Calculated properties

Experimentally, MoP (P-6m2) has a volume of 14.35 Å³/atom (diffraction). AM05 gives hexagonal MoP a V/N of 14.0 Å³ per atom. DFT (PBE) gives CSi7 (Pm, #6) (uniaxial strain ∥ [100]: -4.5%) a V/N of 17.1 Å³ per atom. DFT (PBE) gives Sn3S2Te (P-3m1, #164) a V/N of 27.4 Å³ per atom. DFT (PBE) predicts that HfTi2NbN4 (Pmm2) (at 1.5 GPa) has a V/N of 10.4 Å³ per atom. DFT (r2SCAN) gives As3N5 (Imm2, #44) a V/N of 11.4 Å³ per atom. Measurements on unstrained ZnGeN2 (Pna21) find a volume of 11.40 Å³/atom (diffraction). DFT (PBE) predicts that beta-NaFeO2-type ZnGeN2 (biaxially strained by +2% in the (001) plane) has a V/N of 12.1 Å³ per atom. MACE-MPA-0 (machine-learned potential) predicts that ordered PbZr0.5Ti0.5O3 (P4/mmm, #123) (input structure: Cmmm, pressure: 5 GPa) has a V/N of 13.3 Å³ per atom. MACE-MPA-0 (machine-learned potential) gives TaTi3Si3Ge (Pmm2, #25) (biaxially strained by -1.2% in the (001) plane) a V/N of 15.1 Å³ per atom. DFT (PBE) predicts that Cr2MoN3 (P-62m, #189) (P-62m atomic arrangement with 50% mixed pairs) has a V/N of 8.8 Å³ per atom. DFT (PBEsol) gives Ge3Si8C (Cm, #8) (uniaxial strain ∥ [100]: -4.5%) a V/N of 19.3 Å³ per atom. DFT (PBEsol) predicts that Au3NiSn4 (Pmma) has a V/N of 20.9 Å³ per atom. DFT (PBEsol) predicts that ordered Cd0.25Zn0.75S (P3m1, #156) (uniaxial strain ∥ [1-100]: -2.4%) has a V/N of 20.3 Å³ per atom.